Calculated properties

TaWTi2Si4 in Pmm2 by optB88-vdW (remark: doubtful: it includes the strain energy of another functional's geometry) -> formation energy from the elements -0.2 eV per atom
Ag7Pt in Fm-3m, on the lattice of Rh7Pt by HSEsol -> density of states within about 0.2 eV of the Fermi energy 0.169 states/eV per atom
Cu2SiSe3 in Imm2 by r²SCAN-L -> density of states within about 0.2 eV of the Fermi energy 0.092 states/eV per atom
TiNi2 in Cmcm, -1% uniaxial strain along [010] by MEAM (force field) (remark: doubtful: it relaxed to a cell whose proportions differ from the given one's by over 8%; without LO-TO splitting) -> highest phonon wavenumber at q = 0 (without LO–TO splitting) 301 1/cm
SiSe2 in I-42d, +1.2% biaxial strain in the (001) plane by PET-OMat-S (machine-learned potential) -> isotropic average of the lattice thermal conductivity tensor at 300 K 5.525 W/(m·K), 300 K lattice thermal conductivity (LTC) transverse to the c axis 5.622 W/(m·K), lattice thermal conductivity κL along c at 300 K 5.331 W/(m·K), orientation-averaged phonon thermal conductivity at 300 K for isotopically pure material 5.747 W/(m·K)
SnC in P4_2/mnm, -0.5% uniaxial strain along [001] by HSE06 (remark: doubtful: the pseudopotential, basis or grid may have caused an error) -> calculated direct gap Eg,dir 2.621 eV
Ru7Rh in Fmm2 by BLYP -> density of states within about 0.2 eV of the Fermi energy 0.839 states/eV per atom
Ce6IrO12 in R-3 by r2SCAN -> formation energy from the elements -3.3 eV per atom
Hg2Cd3S4Se in R3m by HSE06 -> calculated direct gap Eg,dir 0.756 eV
Mg4ZnS3Se2 in R3m by r2SCAN (remark: without LO-TO splitting) -> highest phonon wavenumber at q = 0 (without LO–TO splitting) 402 1/cm
Cu2ZrP2 in P-3m1 by r2SCAN -> lowest Γ-point phonon frequency excluding acoustic modes (imaginary reported as negative) 107.6 1/cm
GaNbO4 in C2/m, +1.5% biaxial strain in the (010) plane by PET-MAD-S 1.6 (machine-learned potential) -> lowest Γ-point phonon frequency excluding acoustic modes (imaginary reported as negative) 112.7 1/cm
LaAgAlSi2 in I4mm by HSE06 -> formation energy from the elements -0.4 eV per atom
In3Al2As2Sb3 in Imm2 by WC (remark: doubtful: it includes the strain energy of another functional's geometry) -> formation energy from the elements -0.1 eV per atom
Ba2GaAl in R3m by LDA -> bulk modulus B 24 GPa
Cs2HfBr2I4 in C2/m by PET-OMat-S (machine-learned potential) (remark: without LO-TO splitting) -> highest phonon wavenumber at q = 0 (without LO–TO splitting) 192 1/cm
Ag2Cu3Al3 in R32 by PET-OMAD-S (machine-learned potential) -> lowest Γ-point phonon frequency excluding acoustic modes (imaginary reported as negative) 39.19 1/cm
B2 LiPd, +2% biaxial strain in the (111) plane by LDA -> volume 12 Å3/atom [measured: unstrained LiPd (Pm-3m): volume 13.19 Å³/atom (diffraction)]
Mg3Pd3Zn2 in Immm by HISS (remark: doubtful: it relaxed to a cell whose proportions differ from the given one's by over 8%) -> volume 16 Å3/atom
Sc4PdNi2Cu in R-3m, +1% biaxial strain in the (10-10) plane, other dimensions held by MACE-MPA-0 (machine-learned potential) -> elastic strain energy 2.289 meV per atom, average of the two in-plane principal stresses (tension taken as positive) 2.117 GPa
MgZrIrAl in F-43m, on the lattice of MgZrIrIn by LDA (remark: without LO-TO splitting) -> highest phonon wavenumber at q = 0 (without LO–TO splitting) 306 1/cm
NbN in I4_1md, -2.4% biaxial strain in the (001) plane by CHGNet 0.3.0+D3(BJ) (machine-learned potential) -> elastic strain energy 20.71 meV per atom, average of the two in-plane principal stresses (tension taken as positive) -12.45 GPa
Mg5Co in P4/mmm by HSE06 -> formation energy from the elements 0.2 eV per atom
Sc3Te2Se in P-3m1 by HSE06 -> calculated band-gap energy 0.0 eV